Calculated properties

Ba3Si2As4 (space group C2/c) / HSE06 / net magnetic moment: 0.00 μB per atom
LaAu4Zn2 (space group I4/mmm) / r2SCAN / formation energy: -0.57 eV per atom
YNi2As2 (112) (space group P4/nmm) / RPBE / adsorption energy of H by RPBE: -0.53 eV / adsorption energy of Cl by RPBE: -1.54 eV / adsorption energy of H less that of Cl by RPBE: 1.02 eV
Ti2V2C3 (space group C2/m), (201) surface / r2SCAN / work function: 3.68 eV
Cu2ZnSiS4 (space group Pmn21) / r2SCAN / energy of the cheapest swap of two unlike atoms: 0.22 eV
α-GeSe / HSE06 / calculated least direct gap: 1.42 eV / calculated band gap with spin-orbit coupling: 1.11 eV [experimental value: smallest direct gap = 1.15 eV (single crystal, room-temperature absorption), band gap = 1.13 eV (single crystal, room-temperature absorption)]
Sn5Se7 (10-2) (space group P2_1/m) / r2SCAN / surface energy: 0.07 J/m²
CsCl-type ThBi / r2SCAN+rVV10 / shear modulus: 38 GPa / Young's modulus: 97 GPa
GaGe2Sb (space group I-42d), interstitial Cl atom / r2SCAN+rVV10 (remark: with the framework broken) / binding energy of one added Cl atom: -0.61 eV
Dy5CoBi2 (space group Pnma) / r2SCAN+rVV10 (remark: 4f moments left out; the magnetic order is undecided) / net magnetic moment: 0.02 μB per atom
SrPb2Cl6 (space group Pnnm) / r2SCAN / depth of the self-trapped electron's level: 2.59 eV / electron self-trapping energy: 0.99 eV / self-trapping energy of an electron on a metal or metalloid: 0.99 eV
Gd2NiO4 (space group I4/mmm) / r2SCAN+U+rVV10 / formation energy: -2.94 eV per atom
PrNi3Ge2 (space group P6/mmm) / r2SCAN (remark: 4f moments left out) / largest atomic moment: 0.35 μB / magnetisation: 0.15 T / size of the spin polarisation at Fermi level: 10 % / lead of parallel spins over the best other order: 6 meV per magnetic atom
BaW2O6(TeO3) (space group Pnma), gap: HSE06 / the Bethe-Salpeter equation (on r2SCAN's bands) / binding energy of the lowest singlet exciton by the Bethe-Salpeter equation: 1.024 eV / height of the first bright exciton above the lowest singlet: 508 meV / separation of the lowest singlet from the first that isn't dark: 7 meV / total oscillator strength of the first bright exciton: 0.42 per nm³ / best-polarised oscillator strength of the first bright exciton: 0.6 per nm³ / height of the lowest singlet exciton above the lowest triplet: 209.5 meV
RbSbF6 (space group R-3) / r2SCAN+rVV10 / density: 4.35 g/cm³ / energy above competing phases: -271 meV/atom / cohesive energy: 3.95 eV/atom
Lu8Bi7TeO32 (space group C2) / HSE06 / calculated band gap: 0.00 eV
V5CAs3 (space group P63/mcm) / r2SCAN / formation energy: -0.51 eV per atom
NaV2O4 (space group C2/c) / r2SCAN+U / bulk modulus: 83 GPa
La2SnO5 (space group Pnma) / an estimate of Ce³⁺'s light (r2SCAN+U ΔSCF and a learned potential's force constants, scaled to measurement) (remark: in a strongly distorted host) / estimated energy of Ce³⁺'s 5d-4f emission: 1.68 eV
NiNb4S8 (space group P6_3/mmc) / r2SCAN / shear modulus: 58 GPa / Young's modulus: 140 GPa
Mg3TeO6 (space group R-3) / r2SCAN+rVV10 / bulk modulus: 141 GPa
Dy2InSe (space group Cmcm) / r2SCAN / formation energy: -1.33 eV per atom
La3Ir2B2N3 (space group I4/mmm) / HSE06 / calculated band gap: 0.00 eV
BePbP2 (space group I-42d) / r2SCAN / volume: 20.9 Å³ per atom